Computed values

Task: estimate the r2SCAN meta-GGA result for CaFe3O5 (No. 63).
Answer: density of states N(E) averaged over approximately EF ± 0.4 eV 0.299 states/eV per atom, DOS spin polarization near EF -98.59 % and maximum local spin moment 4.013 μB
In experiments on it, the ordered moment is 4.124 μB (for Fe, 5 K, neutron powder diffraction).

Task: estimate the r2SCAN meta-GGA result for C4TiVZr2 (No. 160).
Answer: density of states N(E) averaged over approximately EF ± 0.4 eV 0.269 states/eV per atom

Q: What does HSE06 hybrid DFT give for substitutional Re on the Ti site in titanium(II) sulfide (No. 187) (on 1 of 18 sublattice sites)?
A: The density of states N(E) averaged over approximately EF ± 0.4 eV is 0.272 states/eV per atom.

Q: What does BEEF-vdW give for CaGa2PdPt (No. 119)?
A: The density of states N(E) averaged over approximately EF ± 0.4 eV is 0.492 states/eV per atom.

Q: What does DFT (PBEsol) give for a neutral Bi vacancy (12-fold site) in Au3Bi5Sb (P31m) (27-atom cell)?
A: The density of states N(E) averaged over approximately EF ± 0.4 eV is 0.490 states/eV per atom.

Q: What does TM give for Au4In2Sb (P21/m)?
A: The density of states N(E) averaged over approximately EF ± 0.4 eV is 0.410 states/eV per atom.

Task: estimate the DFT-LDA result for substitutional Li on the Zn site (next to 6 Cu, 2 Pd and 4 Zn) in Cu5PdZn6 (No. 12) (on 1 of 18 sublattice sites).
Answer: density of states N(E) averaged over approximately EF ± 0.4 eV 0.289 states/eV per atom

Q: What does HSE06 hybrid DFT give for substitutional Si on the Ga site in Ga2ScZn2 (No. 139) (on 1 of 10 sublattice sites)?
A: The density of states N(E) averaged over approximately EF ± 0.4 eV is 0.204 states/eV per atom.

Q: What does OFR2 give for Ta substituting for Ti (6-fold site) in TiO (P-62m) (1 in 18)?
A: The density of states N(E) averaged over approximately EF ± 0.4 eV is 0.386 states/eV per atom.

Task: estimate the HSE06+D3(BJ) result for TaSn2S3Se3 (P3m1).
Answer: density of states N(E) averaged over approximately EF ± 0.4 eV 0.192 states/eV per atom

Q: What does DFT (PBEsol) give for a neutral Fe monovacancy in FeMn3Si4 (No. 146) (32-atom simulation cell)?
A: The density of states N(E) averaged over approximately EF ± 0.4 eV is 0.817 states/eV per atom, the DOS spin polarization near EF is -17.76 %, the cell spin magnetic moment is 10.88 μB and the maximum local spin moment is 0.936 μB.

Task: estimate the r2SCAN+rVV10 result for substitutional Mn on the Co site in CoIrMo2 (No. 123) (on 1 of 8 sublattice sites).
Answer: density of states N(E) averaged over approximately EF ± 0.4 eV 0.722 states/eV per atom

Q: What does HSE06 hybrid DFT give for a neutral W monovacancy (site 1 of 2) in Co3Ru3W2 (No. 187) (24-atom simulation cell)?
A: The density of states N(E) averaged over approximately EF ± 0.4 eV is 0.470 states/eV per atom, the DOS spin polarization near EF is -6.25 %, the cell spin magnetic moment is 15.88 μB and the maximum local spin moment is 2.111 μB.

Q: What does SG4 give for Au substituting for Ga in LaCu2GaGe (I4mm) (1 in 5)?
A: The density of states N(E) averaged over approximately EF ± 0.4 eV is 0.418 states/eV per atom.

Q: What does DFT (PBEsol) give for substitutional W on the Re site (11-fold site) in P4Re3 (No. 2) (on 1 of 15 sublattice sites)?
A: The density of states N(E) averaged over approximately EF ± 0.4 eV is 0.412 states/eV per atom.

Task: estimate the DFT-LDA result for substitutional Cr on the Ti site in tistarite (titanium sesquioxide) (Cr doping level: 25%).
Answer: density of states N(E) averaged over approximately EF ± 0.4 eV 0.757 states/eV per atom, cell spin magnetic moment 0.000 μB and maximum local spin moment 0.000 μB